Simulation summary

| Formula | Space group | System | Theory | Remark | Result | experiment |
|---|---|---|---|---|---|---|
| W3MoS4Se4 | Cm | -0.8% biaxial strain in the (100) plane | PBE0@PBE | - | theoretical electronic band gap 1.96 eV | - |
| fcc titanium | - | - | AM05 | - | average DOS within approximately ±0.2 eV of the Fermi level 1.656 states/eV per atom; mean magnitude of the group velocity on the Fermi surface 3.510 10⁵ m/s; Hill-averaged shear modulus GH 37.14 GPa; E_VRH 100.8 GPa; elastic stiffness constant C11 137.7 GPa; elastic stiffness constant C12 108.0 GPa | Ti (P63/mmc): shear modulus = 43.4 GPa (single crystal, Hill average of measured single-crystal constants), Young's modulus = 103 GPa |
| I2Te2Th | - | 2D form | r²SCAN | without LO-TO splitting | highest phonon wavenumber at q = 0 (without LO–TO splitting) 210 cm-1 | - |
| MgO2Zn | R-3m | +1% uniaxial strain parallel to [11-20] | rigid-ion Morse (force field) | - | strain energy per atom 0.767 meV/atom; uniaxial stress (+ tensile, − compressive) 2.609 GPa | - |
| wurtzite gallium(III) arsenide | - | - | r²SCAN | - | average electron effective mass 0.05 m₀ | GaAs (F-43m): electron mass = 0.07 m_e (300 K) |
| La4LuO9Y | Cm | +1% biaxial strain parallel to (100) | MACE-MPA-0 (machine-learned potential) | - | strain energy per atom 0.424 meV/atom; average in-plane stress (tensile positive) 0.440 GPa | - |
| AgPtW2 | Pmm2 | - | r²SCAN | - | average DOS within approximately ±0.2 eV of the Fermi level 0.465 states/eV per atom; mean magnitude of the group velocity on the Fermi surface 4.653 10⁵ m/s | - |
| IrCo2PdSi8 | P4/mmm | - | MACE-MPA-0 (machine-learned potential) | - | heat of formation -0.42 eV atom⁻¹ | - |
| KCuH2O2 | C2 | - | r²SCAN | doubtful | harmonic mean of the directional hole effective masses 8.574 m₀ | - |
| orthorhombic tin monoselenide | Pnma | -2.4% biaxial strain parallel to (100) | rev-vdW-DF2 | - | mean atomic volume 26.3 Å³/atom | unstrained SnSe (Fm-3m): volume = 27.27 Å³/atom (diffraction) |
| AgAl8Ir2Ni | C222 | - | r²SCAN | doubtful: it includes the strain energy of another functional's geometry | heat of formation -0.42 eV atom⁻¹ | - |
| potassium stannate (K2SnO3) | Pnma | under biaxial strain of +4.5% in the (100) plane, other dimensions fixed | MACE-MPA-0 (machine-learned potential) | - | strain energy per atom 19.44 meV/atom; average in-plane stress (tensile positive) 3.292 GPa | - |
| CrMoO6 | P4/mmm | - | SevenNet-0 (machine-learned potential) | - | elastic stiffness constant C44 45.54 GPa | - |
| HgPbS2 | P3m1 | - | LDA | - | theoretical minimum direct energy gap 1.156 eV | - |
| NbSTe | - | 2D form | RPBE | doubtful | work function Φ 4.84 eV | - |
| CoCl2 | C2/m | - | optB86b-vdW | - | largest on-site spin moment 2.471 μ_B | CoCl2 (rhombohedral, R-3m): ordered moment = 3.1 μB (for Co, neutron diffraction) |